First-principles data

[HSE06] RbLi2Bi [R3m], on the lattice of RbLi2Sb (remark: doubtful): computed minimum direct band gap = 0.492 eV
[DSH] rhombohedral BaSnO3 [R-3c, No. 167]: computed minimum direct band gap = 3.879 eV; vs lab value: BaSnO3 (cubic perovskite, Pm-3m): smallest direct gap = 3.5 eV (approximate)
[HSE06] tetragonal ordered In0.75Ga0.25N [I-42m, No. 121], +2% biaxial strain in the (001) plane: computed minimum direct band gap = 0.829 eV
[r2SCAN] rhombohedral BaTiO3 [R3m, No. 160], at 15 GPa (remark: doubtful: two programs disagree under PBEsol): computed minimum direct band gap = 2.393 eV; vs lab value: BaTiO3 (tetragonal, P4mm) at ambient pressure: smallest direct gap = 3.05 eV (single crystal, 298 K, from k^2 extrapolation, optical absorption edge)
[HSE06+D3] monoclinic In2TeS4 [C2/m, No. 12]: computed minimum direct band gap = 1.968 eV
[DD-RSH-CAM] wurtzite CdSe [P63mc, No. 186]: computed minimum direct band gap = 1.709 eV; vs lab value: band gap = 1.74 eV (hexagonal)
[HSE06] monoclinic Sr5AsP7 [Cm, No. 8]: computed minimum direct band gap = 1.903 eV
[B3PW91] monoclinic SrS2 [C2/c, No. 15]: computed minimum direct band gap = 2.958 eV
[HSE06] MgCdSnS3 [P3m1], +0.5% biaxial strain in the (11-20) plane: computed minimum direct band gap = 1.784 eV, energy difference ΔE with respect to the unstrained lattice = 0.399 meV atom⁻¹, mean in-plane stress σ∥ (positive = tensile) = 0.610 GPa
[SCAN+rVV10] Rb4I3BrF4 [Amm2], +1.5% uniaxial strain along [001]: computed minimum direct band gap = 1.916 eV
[LDA] tetragonal ZnSnP2 [P-4m2, No. 115], +1% biaxial strain in the (001) plane: computed minimum direct band gap = 0.358 eV; vs lab value: unstrained ZnSnP2 (I-42d): band gap = 1.62 eV
[PBE0-1/3] trigonal Sc2GaN3 [P-3m1, No. 164]: computed minimum direct band gap = 4.574 eV
[HSEsol] Ca2MgS3 [Cc], on the lattice of Ca2MgSe3: computed minimum direct band gap = 3.882 eV
[HSE06] tetragonal KRbH2F4 [I422, No. 97]: computed minimum direct band gap = 8.990 eV
[HSE06] monoclinic Ga2Al2P3Sb [C2, No. 5], at 3 GPa: computed minimum direct band gap = 1.736 eV
[r²SCAN0] rhombohedral ordered In0.5Ga0.5N [R3m, No. 160], +2% biaxial strain in the (0001) plane: computed minimum direct band gap = 2.082 eV; vs lab value: In0.5Ga0.5N (alloy, wurtzite, P63mc): band gap = 1.75 eV (film, 295 K, optical absorption)